First-principles data

Compound & Space group & System & Theory & Remark & Result & observed \\
\hline
Mg$_{2}$ZnCdO$_{4}$ & P$\bar{4}$m2 & +2% [110] uniaxial strain, lateral dimensions fixed & PBE+D3 & doubtful & orientationally averaged effective hole mass (harmonic average) 0.681 m0 & - \\
In$_{2}$Al$_{5}$As$_{5}$Sb$_{2}$ & R3m & (0001)-plane biaxial strain: +1% & PET-OMat-S (machine-learned potential) & - & strain energy per atom 1.971 meV/atom; average in-plane stress (σ$_{xx}$ + σ$_{yy}$)/2 (tensile > 0) 1.145 GPa & - \\
Li$_{2}$HfWO$_{6}$ & R3 & - & SevenNet-0 (machine-learned potential) & - & volume per atom 11.1 A^3/atom & - \\
YLuRu$_{6}$C$_{4}$ & P6/mmm & - & r2SCAN & - & volume per atom 12.4 A^3/atom & - \\
sinoite (disilicon dinitride oxide) & - & - & PET-OMat-S (machine-learned potential) & - & volume per atom 12.2 A^3/atom & volume 11.70 Å³/atom (diffraction) \\
Fe2CoNiB4 & Pm & +3.6% shear strain between [001] and [010] & MACE-MPA-0 (machine-learned potential) & - & strain energy per atom 5.859 meV/atom; tangential stress 6.663 GPa & - \\
CaCH$_{2}$S$_{3}$Cl & C2/m & - & PBEsol & - & average S-site bond length (first coordination sphere) 1.527 angstrom & - \\
ZrNb$_{5}$C$_{6}$ & C2/m & - & r2SCAN & - & DOS within ~0.4 eV of E$_{F}$ 0.338 states/eV per atom & - \\